Computed values

PET-OMat-S (machine-learned potential) run on Ni2PdPtSi4 [Pm, #6], uniaxial strain ∥ [010]: +2.25% finished: mean atomic volume = 13.7 A^3/atom
PBE run on Al2GaInSc8N12 [P-1, #2], biaxially strained by -1.5% in the (001) plane finished: mean atomic volume = 10.7 A^3/atom
LDA run on YGe2SbTe5 [P3m1, #156], uniaxial strain ∥ [0001]: +2.4% finished: mean atomic volume = 28.6 A^3/atom
r2SCAN run on NbRb3O8 [I-42m, #121], biaxially strained by -1.5% in the (100) plane finished: mean atomic volume = 16.4 A^3/atom
LDA run on GaInHgSe4 [Aem2, #39], at 0.5 gigapascals finished: mean atomic volume = 25.5 A^3/atom
PBEsol run on TiZr3O8 [C222, #21] finished: mean atomic volume = 13.5 A^3/atom
PBEsol run on cobalt carbonate [R-3c, #167] (remark: not the ground state) finished: mean atomic volume = 9.0 A^3/atom [experiment: volume 9.37 Å³/atom (diffraction)]
PBE+U run on Sr2Eu2Pd7Sn9 [P-4m2] finished: mean atomic volume = 24.4 A^3/atom